At the GGA-PBEsol level, NiAs-type aluminum arsenide ([0001] axis strained uniaxially by +1%) shows a volume of 18.1 Å3/atom. When unstrained AlAs (F-43m) is measured, the volume is 22.67 Å³/atom (diffraction). According to r2SCAN+rVV10, RaSSrTe (R3m) has a volume of 36.2 Å3/atom. According to GGA-PBEsol, intermetallic Mo3Ir2Cu3 (Amm2) has a volume of 13.8 Å3/atom. At the rVV10 level, As4OS3 (P1) ((001) in-plane biaxial strain of -3%) shows a volume of 21.9 Å3/atom. At the r²SCAN level, Mg5STe4 (R3m) shows a volume of 31.4 Å3/atom. At the r2SCAN+D3(BJ) level, ZrTiS3Se (Cm) shows a volume of 21.7 Å3/atom. According to PET-OMat-S (machine-learned potential), C2Hf4SSi (P-6m2) has a volume of 15.3 Å3/atom. At the PET-OMAD-S (machine-learned potential) level, L12 Rh3Ta (Pm-3m) ([001] axis strained uniaxially by +1.2%) shows a volume of 14.3 Å3/atom. Experimentally, unstrained Rh3Ta (Pm-3m) has a volume of 14.38 Å³/atom (diffraction). According to SevenNet-0 (machine-learned potential), intermetallic ZrCu2Ga (Fm-3m) ([111] axis strained uniaxially by -0.75%) has a volume of 15.3 Å3/atom. At the GGA-PBEsol level, Al3As4In3Sb2 (P3m1) ((11-20) in-plane biaxial strain of -3%) shows a volume of 26.5 Å3/atom. At the HISS+SOC level, Cs3AuC4N4 (R3c) shows a volume of 26.1 Å3/atom. At the r²SCAN level, Au2B2CLa (I4/mmm) shows a volume of 14.6 Å3/atom. According to GGA-PBEsol, barium magnesium oxide (Ba3MgO4) (Cmmm) has a volume of 18.3 Å3/atom. At the HSE level, intermetallic FeNi3Al4 (P4/mmm) ((100) in-plane biaxial strain of +2.4%) shows a volume of 11.9 Å3/atom. At the r2SCAN+D3(BJ)-ATM level, Ca2MgN2 (C2/m) (-1% biaxial strain in the (001) plane) shows a volume of 16.9 Å3/atom. At the MS-B86bl level, intermetallic Au2AgZn (P4/mmm) (external pressure of 3 GPa) shows a volume of 15.9 Å3/atom. At the r²SCAN level, Si4C3Ge (P-43m) (at 3 GPa) shows a volume of 12.4 Å3/atom. According to PET-OMat-S (machine-learned potential), intermetallic NbAu4 (I4/m) ([001] axis strained uniaxially by -1.6%) has a volume of 17.8 Å3/atom. According to r²SCAN, CdCu2SSe3Sn (Cm) ([010] axis strained uniaxially by +1%) has a volume of 23.7 Å3/atom. According to HSE, barium strontium fluoride (BaSrF2) (R-3m) ((0001) in-plane biaxial strain of +3%) has a volume of 29.8 Å3/atom. According to DFT-LDA, calcium arsenide (Ca5As8) (C2/m) has a volume of 24.1 Å3/atom. According to CHGNet 0.3.0 (machine-learned potential), tin disulfide (SnS2) (Fd-3m) ([001] axis strained uniaxially by -2.4%) has a volume of 24.7 Å3/atom. At the r²SCAN level, intermetallic ScMo5 (C2/m) (external pressure of 3 GPa) shows a volume of 16.0 Å3/atom. At the GGA-PBEsol level, indium aluminum nitride (In2Al3N5) (R3m) (external pressure of 5 GPa) shows a volume of 12.0 Å3/atom.